Task: estimate the PET-MAD-S 1.6 (machine-learned potential) result for orthorhombic Ba2La2Cu2S4TeSe (Amm2).
Answer: V/N 28.2 Å³ per atom

Q: What does PBEsol give for LiTeF6 (Fm-3m)?
A: The V/N is 16.0 Å³ per atom.

Q: What does r2SCAN give for orthorhombic TiIr (Pmma)?
A: The V/N is 15.1 Å³ per atom.
Measurements on TiIr (P4/mmm) find a volume of 14.74 Å³/atom (diffraction).

Q: What does r2SCAN give for trigonal CsTaTeO6 (P312)?
A: The V/N is 18.3 Å³ per atom.

Task: estimate the HSE06 result for NbPd (P4/nmm).
Answer: V/N 16.4 Å³ per atom

Q: What does BEEF-vdW give for hexagonal Zn4InGaO7 (P63/mmc) (under biaxial strain of +2.4% in the (0001) plane)?
A: The V/N is 12.8 Å³ per atom.

Q: What does MACE-MPA-0 (machine-learned potential) give for rhombohedral Ba2PtAl2 (R-3m)?
A: The V/N is 35.3 Å³ per atom.

Q: What does LDA give for hexagonal SrIr5 (P6/mmm)?
A: The V/N is 17.3 Å³ per atom.